DFT results

[DFT (LDA)] Ga4Al2PSb5 (space group P3m1, trigonal): volume = 26.6 Å³/atom
[PET-OMAD-S (machine-learned potential)] InTlS2 (space group I4/mcm, tetragonal): volume = 24.8 Å³/atom; vs measured: InTlS2 (P63/mmc): volume = 23.43 Å³/atom (diffraction)
[PET-OMat-S (machine-learned potential)] Sc3CuGaAl2Ge2 (space group Amm2, orthorhombic): volume = 17.4 Å³/atom
[r²SCAN+D4] Cs2SiS3 (space group C2/m, monoclinic), -2.25% [010] uniaxial strain: volume = 32.6 Å³/atom
[DFT-r2SCAN] PdPbF6 (space group R-3, rhombohedral), biaxial ε∥ = +2%, (0001) plane (remark: doubtful: two programs disagree under PBEsol): volume = 15.8 Å³/atom
[DFT-PBEsol] copper aluminum dioxide (space group C2/m, monoclinic): volume = 9.9 Å³/atom; vs measured: CuAlO2 (R-3m): volume = 10.04 Å³/atom (diffraction)
[DFT-r2SCAN] Sc4Pb3Ge (space group Cm, monoclinic): volume = 23.7 Å³/atom
[HSE06+D3(BJ)] BiSbSeTe2 (space group P2/m, monoclinic): volume = 29.6 Å³/atom
[PET-OMat-S (machine-learned potential)] HfTe (space group P-6m2, hexagonal): volume = 23.6 Å³/atom
[DFT-HSE06] antiperovskite La3AlC: volume = 28.5 Å³/atom
[PET-OMAD-S (machine-learned potential)] Y2CuSn (space group P4/mmm): volume = 23.1 Å³/atom
[rVV10] Hf2ZrRh (space group P4/mmm), +1.6% uniaxial strain along [110]: volume = 20.4 Å³/atom